First-principles data

formula  space group  case  theory  calculated VBM–CBM gap [eV]  measured
LiNi2Si(110)  Fm-3m, cubic  3.9 Å film  HISS  0.00  -
Mg3WN3(001)  Cmcm, orthorhombic  11.1 Å film  HSE06 hybrid DFT  0.00  -
Li2PdBr6  P-31m, trigonal  free-standing 2D crystal, 2 layers  rVV10  1.08  -
Fr2PdAs  Amm2, orthorhombic  -  r2SCAN-L  0.00  -
zinc-blende MnSe  F-43m, cubic  -  DFT-LDA  0.00  MnSe (F-43m): band gap = 3.4 eV (film)
Y2CF2(11-20)  P-3m1, trigonal  7.3 Å film  HSE03+SOC  1.65  -
CuSn4(101)  P4/nbm, tetragonal  6.4 Å film  HSE06 hybrid DFT  0.00  -
Mg2TaPt3(110)  P4/mmm, tetragonal  8.1 Å film  r2SCAN meta-GGA  0.00  -
ordered SrSe0.8Te0.2(100)  I4/m, tetragonal  19.9 Å film  HSE06 hybrid DFT  2.83  -
ZrVTe4  P2/m  sheet, 2 layers  HSE06+D3(BJ)  0.00  -
Rh2Ni3  Immm, orthorhombic  -  SOGGA  0.00  -
LaAg2AlIn  P4/mmm, tetragonal  -  optB86b-vdW  0.00  -